DFT results

| Crystal | Space group | Theory | Mean atomic volume [Å^3/atom] | lab value |
|---|---|---|---|---|
| Sr$_2$CoGe$_2$O$_7$ | P$\bar{4}$2$_1$m | r²SCAN+U | 14.9 | volume = 14.81 Å³/atom (diffraction) |
| HfTa$_3$Si$_2$ | Fmm2 | DFT (r2SCAN) | 16.5 | - |
| LaNi$_2$B$_2$ | C2/c | DFT (r2SCAN) | 13.1 | - |
| La$_{11}$V$_4$O$_{26}$ | P$\bar{1}$ | DFT (r2SCAN) | 16.0 | - |
| Bi$_4$RhGe$_5$O$_{18}$ | Pm | DFT (r2SCAN) | 14.8 | - |
| ThWB$_4$ | Cmmm | r²SCAN+rVV10 | 11.3 | - |
| Rb$_2$MoAs$_2$O$_9$ | P$\bar{1}$ | r²SCAN+rVV10 | 16.2 | - |
| Cd$_4$TeS$_3$ | P$\bar{4}$3m | r²SCAN+rVV10 | 27.2 | - |
| EuGd$_2$BeO$_5$ | Pnma | DFT (r2SCAN) | 12.1 | EuGd2BeO5 (P21/c): volume = 12.01 Å³/atom (diffraction) |
| Sr$_3$In$_8$Sn$_3$ | Immm | r²SCAN+rVV10 | 28.4 | - |
| TlCu$_{11}$Nb$_4$Te$_{16}$ | I$\bar{4}$2m | HSEsol | 27.9 | - |
| ZnBeSi2N4 | I-4 | hybrid DFT (HSE06) | 9.3 | - |